SnHfGe2 (R3m)
functional: PBE
cell parameter a: 4.345 Å
cell length c: 21.65 Å

tetragonal perovskite PbVO3, hydrogen-for-oxygen substitution (1-fold site), 1 out of 18
functional: PBEsol
cell parameter a: 3.827 Å
cell length c: 4.297 Å
average distance from the dopant site to its nearest neighbor: 1.792 Å
per-atom volume change ΔV/V0: -5.194 %

Cu2GaBSe4 (I-4)
functional: LDA
cell parameter a: 5.337 Å
cell length c: 10.38 Å

tantalum oxide Ta2O5 (Cmmm, No. 65), nitrogen-for-oxygen substitution (site 2 of 3), with 3.33% nitrogen
functional: PBE
cell parameter a: 3.878 Å
unit-cell edge length b: 13.14 Å
cell length c: 3.889 Å
mean dopant–neighbour distance over the 3 closest atoms: 2.090 Å
per-atom volume change ΔV/V0: 0.404 %

magnesium zinc oxide Mg2ZnO3 (P-3m1, No. 164), lithium-for-zinc substitution, 1 out of 4
functional: PBEsol
cell parameter a: 2.980 Å
cell length c: 7.286 Å
mean dopant–neighbour distance over the 6 closest atoms: 2.143 Å
per-atom volume change ΔV/V0: -1.398 %

tungsten aluminum carbide W3AlC2 (P6_3/mmc, No. 194), chromium-for-tungsten substitution (3-fold site), with 5.56% chromium
functional: PBEsol
cell parameter a: 3.027 Å
cell length c: 18.51 Å
mean dopant–neighbour distance over the 3 closest atoms: 1.957 Å
per-atom volume change ΔV/V0: -0.673 %

Se (P3_121, No. 152)
functional: PBE+D3(BJ)
cell parameter a: 4.072 Å
cell length c: 5.126 Å
calculated density: 5.343 g/cm³
mean distance to the closest neighbouring atom: 2.440 Å
average distance d_avg from Se to the 2 nearest atoms: 2.440 Å
experiment: a = 4.366, c = 4.954 Å (hexagonal A8), density 4.81 g/cm³ (hexagonal chains, 298 K)

Ni-Cu-Al compound NiCuAl2 (P4/mmm, No. 123)
functional: PBE
cell parameter a: 2.931 Å
cell length c: 5.908 Å
calculated density: 5.766 g/cm³
mean distance to the closest neighbouring atom: 2.525 Å
average distance d_avg from Al to the 14 nearest atoms: 2.714 Å

TaSSe (P3m1), P substituting for Se (site 4 of 4), 1 in 12
functional: PBE+D3(BJ)
cell parameter a: 3.362 Å
cell length c: 23.88 Å
mean dopant–neighbour distance over the 3 closest atoms: 2.468 Å
per-atom volume change ΔV/V0: -1.749 %

Hf2GeSiO8 (I-4, No. 82), nitrogen-for-oxygen substitution (next to 1 Ge), with 6.25% nitrogen
functional: PBE
cell parameter a: 4.834 Å
cell length c: 10.59 Å
average distance from the dopant site to its nearest neighbor: 1.829 Å
per-atom volume change ΔV/V0: 0.856 %

Mo2S3Se (Pmn2_1, No. 31), iron-for-molybdenum substitution (next to 6 S), with 25% iron
functional: PBE+D3(BJ)
cell parameter a: 3.203 Å
unit-cell edge length b: 12.06 Å
cell length c: 5.456 Å
mean dopant–neighbour distance over the 6 closest atoms: 2.287 Å
per-atom volume change ΔV/V0: -1.922 %

hafnium tantalum nitride HfTaN2 (Amm2, No. 38), zirconium-for-hafnium substitution (site 2 of 2), with 16.7% zirconium
functional: PBEsol
cell parameter a: 5.479 Å
unit-cell edge length b: 9.095 Å
cell length c: 5.254 Å
mean dopant–neighbour distance over the 6 closest atoms: 2.250 Å
per-atom volume change ΔV/V0: 0.246 %

magnesium cadmium sulfide Mg3CdS4 (R3m, No. 160), -1.5% biaxial strain in the (111) plane
functional: PBEsol
cell parameter a: 7.929 Å
cell length c: 9.987 Å

ZrO2 (P42/nmc), In substituting for Zr, 1 in 8
functional: PBE
cell parameter a: 3.649 Å
cell length c: 5.273 Å
mean dopant–neighbour distance over the 4 closest atoms: 2.128 Å
per-atom volume change ΔV/V0: 1.423 %

K-Ga compound K2Ga3 (I4/mmm, No. 139), mercury-for-gallium substitution (4-fold site), with 8.33% mercury
functional: LDA
cell parameter a: 6.003 Å
cell length c: 14.24 Å
mean dopant–neighbour distance over the 4 closest atoms: 2.825 Å
per-atom volume change ΔV/V0: 1.176 %

TaMo3S6Se2 (Pm, No. 6)
functional: PBE+D3(BJ)
cell parameter a: 5.580 Å
unit-cell edge length b: 3.222 Å
cell length c: 12.15 Å

rhombohedral Al4C3, +1.5% biaxial strain in the (0001) plane
functional: PBEsol
cell parameter a: 3.389 Å
cell length c: 24.93 Å
experiment: unstrained Al4C3 (R-3m): a = 3.338, c = 25.002 Å (powder X-ray diffraction)

GaAl3N4 (Pm), Sc substituting for Al (site 2 of 3), 8.33% Sc
functional: PBEsol
cell parameter a: 5.067 Å
unit-cell edge length b: 3.157 Å
cell length c: 5.454 Å
mean dopant–neighbour distance over the 4 closest atoms: 2.053 Å
per-atom volume change ΔV/V0: 2.008 %

wurtzite ZnTe
functional: PBE
cell parameter a: 4.357 Å
cell length c: 7.171 Å
experiment: a = 4.31, c = 7.09 Å (wurtzite, 298 K)

Hf4ZrSe10 (P-3m1), Sb substituting for Se (site 3 of 5), 10% Sb
functional: r2SCAN+D3(BJ)
cell parameter a: 3.728 Å
cell length c: 31.68 Å
mean dopant–neighbour distance over the 3 closest atoms: 3.014 Å
per-atom volume change ΔV/V0: 0.988 %

LaAc3, (111) film, about 9 Å thick
functional: PBEsol
cell parameter a: 7.686 Å
mean distance to the closest neighbouring atom: 3.731 Å
thickness between the outermost atoms: 6.143 Å

WMoS2Te2 (P3m1), As substituting for Te (next to 3 W), 1 in 8
functional: PBE+D3(BJ)
cell parameter a: 3.312 Å
cell length c: 12.60 Å
mean dopant–neighbour distance over the 3 closest atoms: 2.569 Å
per-atom volume change ΔV/V0: -1.398 %

sodium yttrium fluoride NaYF4 (R-3m, No. 166), oxygen-for-fluorine substitution (10-fold site), with 25% oxygen
functional: PBE
cell parameter a: 3.957 Å

indium gallium magnesium oxide InGaMgO4 (R3m, No. 160), antimony-for-magnesium substitution, 1 out of 4
functional: PBE
cell parameter a: 3.417 Å
cell length c: 26.45 Å
mean dopant–neighbour distance over the 4 closest atoms: 2.187 Å
per-atom volume change ΔV/V0: 5.450 %

Mo2Ta2S7Se (P3m1, No. 156)
functional: PBE+D3(BJ)
cell parameter a: 3.242 Å
cell length c: 24.21 Å

2H-CuGaO2 (P6_3/mmc, No. 194)
functional: PBEsol
cell parameter a: 2.974 Å
cell length c: 11.43 Å
calculated density: 6.271 g/cm³
mean distance to the closest neighbouring atom: 1.882 Å
shortest interatomic distance d_min: 1.845 Å
experiment: CuGaO2 (R-3m): density 6.034 g/cm³ (X-ray)

InGa2Al2As5 (R3m)
functional: PBEsol
cell parameter a: 4.067 Å
cell length c: 49.93 Å

ZrSiS (P4/nmm), under -2.4% of biaxial strain in the (001) plane
functional: PBEsol
cell parameter a: 3.438 Å
cell length c: 8.182 Å
experiment: unstrained ZrSiS (tetragonal, P4/nmm): a = 3.544 Å

rock-salt ScN, titanium-for-scandium substitution, with 6.25% titanium
functional: PBE
cell parameter a: 4.496 Å
mean dopant–neighbour distance over the 6 closest atoms: 2.175 Å
per-atom volume change ΔV/V0: -1.422 %

A15 Ta3Si (Pm-3n, No. 223), bismuth-for-silicon substitution, with 12.5% bismuth
functional: PBE
cell parameter a: 5.160 Å
mean dopant–neighbour distance over the 12 closest atoms: 2.995 Å
per-atom volume change ΔV/V0: 2.167 %

LaGaO3 (I4/mcm)
functional: PBEsol
cell parameter a: 5.451 Å
cell length c: 7.838 Å
calculated density: 7.319 g/cm³
mean distance to the closest neighbouring atom: 2.067 Å
average distance d_avg from La to the 8 nearest atoms: 2.598 Å
experiment: LaGaO3 (perovskite, Pnma): density 7.208 g/cm³ (from unit-cell volume)

TiGeO4 (Pmn2_1, No. 31)
functional: PBEsol
cell parameter a: 2.910 Å
unit-cell edge length b: 9.044 Å
cell length c: 4.516 Å
calculated density: 5.155 g/cm³
mean distance to the closest neighbouring atom: 1.904 Å
shortest interatomic distance d_min: 1.899 Å